Simulation summary

Mo6SnPb [Pm-3]
functional: r²SCAN
electronic DOS in a window of about ±0.4 eV centered on the Fermi energy: 0.577 states/eV per atom
mixing energy relative to Mo3Sn and Mo3Pb in the Pm-3n structure: 1.170 meV/atom

rhombohedral CuNi [R-3m]
functional: PET-OMat-S (machine-learned potential)
mean atomic volume: 11.2 Å³ per atom

CrRu3 [P-6m2], (11-20) surface, 5.3 Å film
functional: HSE06
E_vac − EF: 4.52 eV

wurtzite cadmium monoxide [P63mc]
functional: LDA
ΔEf: -1.09 eV/atom
experiment: CdO (Fm-3m): formation enthalpy = -258.4 kJ/mol (298 K, Kubaschewski thermochemical tables)

V2W2CN3 [Fmm2], P substituting for N (next to 4 V and 2 W), 1 in 9
functional: HSEsol
electronic DOS in a window of about ±0.4 eV centered on the Fermi energy: 0.164 states/eV per atom

triclinic SnZnAg2S3Te [P1], point defect Se_S (site 2 of 2), 1-in-15 replacement
functional: HSE06
theoretical largest energy gap near the Fermi level: 0.879 eV
theoretical highest occupied to lowest unoccupied eigenvalue gap: 0.879 eV

Sc2AgGa [P4/mmm], neutral Ag-on-Sc antisite, 32-atom cell, from the pure elements
functional: PBEsol
formation energy E_f: 0.90 eV

tetragonal Pt2RhTa3 [P4/mmm]
functional: PBEsol
electronic DOS in a window of about ±0.4 eV centered on the Fermi energy: 0.642 states/eV per atom
arithmetic mean of the Voigt and Reuss shear moduli: 116.5 GPa
Hill Young's modulus EH: 305.4 GPa
elastic constant C11: 479.8 GPa
elastic constant C12: 129.7 GPa
elastic constant C13: 182.7 GPa

cubic GaAl3Mn4Ir4Fe4 [P-43m]
functional: MACE-MPA-0 (machine-learned potential)
arithmetic mean of the Voigt and Reuss shear moduli: 56.68 GPa
Hill Young's modulus EH: 153.2 GPa
max. Γ phonon freq. (computed cell): 335.6 cm⁻¹
mixing energy relative to FeIrMnGa and FeIrMnAl in the F-43m structure: 1.233 meV/atom
Hill-averaged Poisson ratio: 0.351

BaBiO3 [R3], Ge substituting for Bi (site 2 of 2), 1 in 8
functional: DD-r2SCANH
remark: doubtful
theoretical largest energy gap near the Fermi level: 1.857 eV

Ca3Sn [P63/m], (10-11) surface, 12.4 Å film
functional: r2SCAN+D3(BJ)
E_vac − EF: 3.19 eV

triclinic In2PSb [P-1], point defect As_P (6-fold site), 1-in-9 replacement
functional: HSE06
ΔE_sub: -0.21 eV

rhombohedral GaTe (gallium monotelluride) [R-3m]
functional: HSE06+D3(BJ)
mean atomic volume: 28.9 Å³ per atom
experiment: GaTe (C2/m): volume = 29.94 Å³/atom (diffraction)

orthorhombic YBaNO [Pca21], (110) surface, t_film = 10.9 Å
functional: r²SCAN
VBM depth below vacuum: 2.16 eV

D022 TaAl3 [I4/mmm]
functional: rev-vdW-DF2
electronic DOS in a window of about ±0.4 eV centered on the Fermi energy: 0.196 states/eV per atom

tetragonal Al3NiPtRh [P4mm], neutral point defect Al_Pt, 24-atom supercell, referenced to the pure elements
functional: HSE06
remark: doubtful: it includes the strain energy of another functional's geometry
formation energy E_f: 2.22 eV

D019 Ir3W, point defect In_W, 1-in-6 replacement
functional: N12
remark: doubtful: it includes the strain energy of another functional's geometry
ΔE_sub: 0.89 eV

tetragonal NbSiSb [P4/nmm], (101) surface, t_film = 6.6 Å
functional: r2SCAN+SOC
remark: doubtful: it includes the strain energy of another functional's geometry
specific surface energy: 1.67 J/m2

hexagonal AlCrTi4C2 [P-6m2], (11-20) surface, t_film = 7.5 Å
functional: r²SCAN
remark: doubtful
E_vac − EF: 3.33 eV

tetragonal SrCsSb [P4/nmm]
functional: HSE06
theoretical band gap Eg: 1.88 eV

CdZn2STe2 [P3m1]
functional: r²SCAN
mean atomic volume: 27.5 Å³ per atom

Sn2Ge5Si [Cm], neutral Si vacancy, 32-atom cell
functional: HISS
electronic DOS in a window of about ±0.4 eV centered on the Fermi energy: 0.140 states/eV per atom

trigonal BaSi2 [P-3m1], (11-20) surface, 10.1 Å film
functional: HSE06
theoretical band gap Eg: 0.00 eV
experiment: bulk BaSi2 (orthorhombic, BaSi2 type, Pnma): band gap = 1.3 eV (300 K, indirect; one of two listed values)

trigonal ZrHf2C3 [P-3m1]
functional: r²SCAN
length of lattice vector a: 3.297 Å
c lattice constant: 16.17 Å